vdW-DF-C09 run on CsCl-type IrAl finished: volume = 13.6 Å³ per atom
PBEsol run on NiSi (Pmmn) finished: volume = 11.3 Å³ per atom [experiment: NiSi (Pnma): volume 12.10 Å³/atom (diffraction)]
r2SCAN+rVV10 run on TiGaCl6 (R3) finished: volume = 23.7 Å³ per atom
EAM (force field) run on Fe2PdNi (P3m1), at 15 GPa finished: volume = 11.4 Å³ per atom
r2SCAN run on ordered MgS0.5Te0.5 (#156) finished: volume = 27.7 Å³ per atom
PBE run on Hg4 Mg2 Se3 Te3 (#156) finished: volume = 32.8 Å³ per atom
PBEsol run on Ag1 Cl2 Na1 (#164), ε_biax = -2.25% in the (0001) plane finished: volume = 20.7 Å³ per atom
PBEsol run on Nb1 O8 Si2 Zr1 (#119), ε_biax = +3% in the (110) plane finished: volume = 10.9 Å³ per atom